Calculated properties

Crystal  Symmetry  System  measured  Method  Remark  Result
SrAuSi3  I4mm  (100) surface, 8.8 Å film  bulk SrAuSi3 (I4mm): band gap 0 eV (a metal, no gap)  PBEsol  -  calculated Eg 0.00 eV
bixbyite lanthana  -  neutral native O interstitial, 40-site supercell  -  r²SCAN  -  greatest distance moved by any host atom 1.214 Å
Ni  Fm-3m  -  ordered moment 0.6 μB (for Ni, reduced to saturation at 0 K)  WC  -  density of electronic states g(E) within roughly 0.4 eV on either side of the Fermi level 1.523 states/eV per atom; spin polarization around the Fermi energy -64.02 %; maximum local spin moment 0.646 μ_B
PbSn3O4  -  Cu substituting for Pb in a sheet, 1 in 4  -  revPBE+D3  doubtful  CBM depth below vacuum 3.43 eV
B2 GaCo  -  -  -  WC  -  density of electronic states g(E) within roughly 0.2 eV on either side of the Fermi level 0.651 states/eV per atom; mean Fermi velocity ⟨vF⟩ 2.513 10⁵ m/s
Ni1 Pd1  -  (110) film, film thickness ~8 Å, {100}-oriented with respect to the parent cubic axes, Co in place of the outermost Ni  -  PBE  -  net magnetization 0.87 μB/atom
Ge3 Si2 Sn1  #44  (010) facet, 18.4 Å slab, dangling bonds saturated with H  -  HSE06@PBE  -  calculated smallest valence-to-conduction band gap at the same k-point 1.065 eV
Nb1 S2 Se2 W1  #8  sheet, 1L nanosheet  -  optB88-vdW  -  density of electronic states g(E) within roughly 0.2 eV on either side of the Fermi level 0.531 states/eV per atom
B2AsSb  R3m  (11-20) surface, 7.2 Å film  -  PBE  -  γ_surf 1.15 J/m2
Li2TaNbO6  R3  -  -  PBE  -  lattice constant a 5.187 Å; lattice parameter c 13.96 Å
Al1 As5 Ga2 In2  #160  (112̄0) facet, d_slab = 4.2 Å  -  HSEsol  -  ionization potential (IP) 5.75 eV
H2 Mg1 O5 W1  #2  -  -  r²SCAN  doubtful: it includes the strain energy of another functional's geometry  ΔEf -2.11 eV/atom
Sb2 Se2 Sn1 Te2  #160  Al atom occupying a Sn lattice site, sublattice concentration 1/4  -  vdW-DF-C09  doubtful: it includes the strain energy of another functional's geometry  substitution energy 0.00 eV
Y6Sc6In3Si2N13  Cm  close pair  -  HSEsol  doubtful  calculated max. energy gap near EF 0.471 eV
PbSnI6  R3  -  -  rev-vdW-DF2  -  calculated smallest valence-to-conduction band gap at the same k-point 0.649 eV
MgCdZnO3  Imm2  neutral H interstitial, 30-atom cell, from the pure elements  -  PBE  doubtful: it includes the strain energy of another functional's geometry  formation energy E_f 0.55 eV
Al1 Ga1 O3  #148  Zn atom occupying an Al lattice site, with 25% zinc  -  PBE  -  lattice constant a 4.976 Å; lattice parameter c 13.49 Å; average distance from the impurity site to the 6 nearest atoms 2.070 Å; relative change in volume per atom 2.634 %
manganese selenide  #166  Ga atom occupying a Mn lattice site, sublattice concentration 1/14  undoped MnSe (NaCl type, Fm-3m): band gap 2.5 eV  HSE03  -  calculated max. energy gap near EF 0.746 eV; calculated occupied-unoccupied gap 0.409 eV; total spin moment per cell 4 μ_B; maximum local spin moment 4.453 μ_B
Ba2HfZrO6  P4/mmm  Sc substituting for Hf, 1 in 4  -  PET-OMat-S (machine-learned potential)  -  substitution energy 2.23 eV
L12 Ag₃In  -  -  volume 17.79 Å³/atom (diffraction)  PBEsol  -  V/N 17.7 Å³/atom
C2 Cd1 O6 Zn1  #148  -  -  PBE+D3(BJ)  -  calculated Eg 3.24 eV
PZT 50/50  #38  (010) facet, d_slab = 12.0 Å  -  PBE  -  CBM depth below vacuum 2.81 eV
RuIrCo3  I4mm  (110) surface, 7.4 Å film  -  r²SCAN  doubtful: it includes the strain energy of another functional's geometry  γ_surf 2.68 J/m2
C2 Hf3 N2 Ti1  #160  neutral Hf-site vacancy (site 3 of 3), 32-site supercell  -  r²SCAN  -  density of electronic states g(E) within roughly 0.4 eV on either side of the Fermi level 0.168 states/eV per atom